{"compound": "NiFe", "space_group": "Pm3̄m", "system": "at the lattice parameters of FePd", "method": "PBEsol", "DOS within ~0.2 eV of E_F [states/eV per atom]": 1.824, "average band velocity magnitude at E_F [10⁵ m/s]": 2.439, "spin polarisation in the vicinity of the Fermi level [%]": -80.35, "maximum atom-resolved spin moment [μB]": 2.974, "experiment": "unstrained Fe0.5Ni0.5 (alloy, Fm-3m): ordered moment = 2.54 μB (single crystal, for Fe, 300 K, disordered, neutron scattering)"}
{"compound": "siderite (ferrous carbonate)", "system": "-1.6% (0001) biaxial strain", "method": "LAK", "DOS within ~0.2 eV of E_F [states/eV per atom]": 0.833, "spin polarisation in the vicinity of the Fermi level [%]": -100, "maximum atom-resolved spin moment [μB]": 3.685, "experiment": "unstrained FeCO3 (calcite type, R-3c): ordered moment = 5 μB (for Fe, neutron diffraction)"}
{"compound": "B2 PdMg", "method": "SevenNet-l3i5 (machine-learned potential)", "remark": "without LO-TO splitting", "highest Γ-point phonon frequency [cm⁻¹]": 199}
{"compound": "ScCuSSe", "space_group": "Pmm2", "method": "PET-MAD-S 1.6 (machine-learned potential)", "remark": "without LO-TO splitting", "highest Γ-point phonon frequency [cm⁻¹]": 349}
{"compound": "InGa2P3", "space_group": "P63mc", "method": "PBEsol+D3", "volume per atom [Å^3/atom]": 21.9}
{"compound": "CrAgSSe", "space_group": "R3m", "system": "uniaxial [0001] strain of +1.5%", "method": "PBEsol", "average transverse strain [%]": -0.661}
{"compound": "CaBi2SnO6", "space_group": "R-3", "method": "PBE", "elastic modulus C33 [GPa]": 125.9, "elastic modulus C44 [GPa]": 39.68, "Poisson's ratio (Voigt–Reuss–Hill average)": 0.243, "longitudinal wave velocity of the polycrystalline aggregate [km s⁻¹]": 4.242, "v_t (polycrystal) [km s⁻¹]": 2.472, "θ_D^el [K]": 326.6}
{"compound": "SnSr₂S₄", "space_group": "Ama2", "method": "PBEsol", "volume per atom [Å^3/atom]": 26.2, "experiment": "volume = 26.61 Å³/atom (diffraction)"}
{"compound": "TaNbW2Mo2", "space_group": "Amm2", "system": "+1.6% biaxial strain in the (100) plane", "method": "PBEsol", "volume per atom [Å^3/atom]": 16.4}
{"compound": "LaRbS₂", "space_group": "R3̄m", "system": "uniaxial [0001] strain of -0.8%", "method": "MACE-MPA-0+D3(BJ) (machine-learned potential)", "volume per atom [Å^3/atom]": 29.9, "experiment": "unstrained LaRbS2 (R-3m): volume = 30.54 Å³/atom (293 K, diffraction)"}
{"compound": "wurtzite zinc(II) oxide", "method": "PET-OMAD-S (machine-learned potential)", "remark": "without LO-TO splitting", "highest Γ-point phonon frequency [cm⁻¹]": 524, "experiment": "highest zone-centre phonon = 551.7 cm⁻¹ (single crystal, 10 K, inelastic neutron scattering)"}
{"compound": "Ta₂AgLaO₇", "space_group": "I4̄m2", "method": "r2SCAN", "volume per atom [Å^3/atom]": 14.8}
{"compound": "VBiAs₂Br₂", "space_group": "Pmm2", "method": "optB88-vdW", "magnetization M [μB/atom]": 0.00}
{"compound": "AlWZrC", "space_group": "P3̄m1", "system": "P3m1 site ordering, fraction of unlike pairs = 17%", "method": "PBE", "remark": "doubtful: it includes the strain energy of another functional's geometry", "energy relative to the ordered P6̄m2 structure [meV atom⁻¹]": 1.981}
{"compound": "Bi₂InScO₆", "space_group": "R3", "system": "under +2.25% shear between [0001] and [112̄0]", "method": "LDA", "remark": "doubtful", "m_e* [m₀]": 0.77}
{"compound": "In₃BP₂As₂", "space_group": "R3m", "method": "PBE", "lowest zone-centre optic mode frequency (negative when imaginary) [cm⁻¹]": 36.92}